When VB2 (P6/mmm) is measured, the volume is 7.93 Å³/atom (295 K, diffraction). We ran r²SCAN on AlB2-type vanadium diboride and found that its volume is 7.8 Å³/atom.

We ran PBE+D3(BJ) on Bi3Te2S [P-3m1] (-0.8% biaxial strain in the (0001) plane) and found that its lowest optical phonon at the zone centre (negative if imaginary) is 18.81 cm⁻¹.

Experiment gives unstrained Hf1 O8 Si2 Zr1 (alloy, I41/amd) a highest zone-centre phonon of 1014 cm⁻¹ (Raman spectroscopy). We ran PET-OMAD-S (machine-learned potential) on Hf1 O8 Si2 Zr1 [C222] (ε_[100] = +1%, uniaxial) (remark: without LO-TO splitting) and found that its top optical phonon is 883 cm-1.

When Fe1 K2 Li1 O3 [Cmme] is calculated with PBE+U, the energy of formation is -1.76 eV/atom.

We ran GGA-PBEsol on Mn1 N2 Pb2 [I4/mmm] and found that its net moment is 0.60 μB/atom.

We ran GGA-PBE on Ir2 Ni1 Pt1 Si4 [Pm] (ε_[001] = +1.5%, uniaxial) and found that its volume is 14.3 Å³/atom.

We ran GGA-PBEsol on Nb1 O8 Ru2 V1 [Pm] and found that its spin polarisation near the Fermi level is 26.78 % and its largest spin moment on one atom is 0.689 μB.

We ran GGA-PBE on In1 Li2 V1 [P6_3/mmc] (2 GPa) and found that its net moment is 0.70 μB/atom.

In experiments on BN (F-43m), the electronic permittivity is 4.5 (zincblende). When cubic boron nitride is calculated with r²SCAN, the mean electronic relative permittivity is 4.458.

We ran r²SCAN on Re2Se3Te [P3m1] and found that its density of states within about 0.2 eV of the Fermi level is 0.631 states/eV per atom, its spin polarisation near the Fermi level is 32.86 % and its largest spin moment on one atom is 0.895 μB.

As measured, TiSi (Pnma) has a formation enthalpy of -143 kJ/mol (mass spectrometry). When TiSi (titanium monosilicide) [Cmmm] is calculated with MACE-MPA-0 (machine-learned potential), the energy of formation is -0.54 eV/atom.

In the lab, Si3N4 (P63/m) shows a shear modulus of 121 GPa (ceramic, hot-pressed NC-132, with sintering additive, uncorroded). In the lab, Si3N4 (hexagonal) shows a Young's modulus of 304 GPa. We ran GGA-PBE on willemite-II Si3N4 [I-43d] and found that its shear modulus (Hill average) is 149.4 GPa, its Young's modulus (Hill average) is 374.2 GPa, its elastic constant C11 is 371.8 GPa, its elastic constant C12 is 192.2 GPa and its elastic constant C44 is 210.1 GPa.